DFT (PBE) run on TiMoSe₂ (P-3m1, #164) finished: ΔHf = -0.52 eV atom⁻¹
DFT (PBE) run on ordered W₀.₅Mo₀.₅SeTe (Imm2, #44), +2% [001] uniaxial strain finished: average electron effective mass = 0.55 m_e
PW91 run on CuAu-ordered Ga2SbAs (P-4m2), +2.25% biaxial strain in the (100) plane finished: minimum optical phonon frequency ω_min at the Γ point (imaginary modes negative) = 61.74 cm-1
DFT (PBEsol) run on CoP2O6 (C2/c) finished: net magnetic moment μ = 0.33 μB/atom
HSE06@PBE run on AlB₂N₃ (Cm, #8), under +3.6% shear between [010] and [100] finished: calculated min. direct gap = 4.594 eV
DFT (PBE) run on cassiterite (SnO₂), -0.75% [001] uniaxial strain finished: mean atomic volume = 12.6 Å3/atom; vs measured: unstrained SnO2 (P42/mnm): volume = 11.92 Å³/atom (diffraction)
PBE+U run on GdNiSi₃ (P2/m, #10) finished: a-axis length = 3.965 Å, cell parameter along the b axis = 3.985 Å, lattice constant c = 10.73 Å, ∠(a, c) of the conventional cell = 100.6 deg
DFT (PBEsol) run on LaNi₂Si₃ (P6/mmm, #191) finished: a-axis length = 5.191 Å, lattice constant c = 3.815 Å, density ρ = 6.352 g/cm³, average nearest-neighbor distance = 2.521 Å, shortest La–X distance (X in the first shell) = 2.997 Å, maximum first-shell La–neighbour separation r_max = 3.221 Å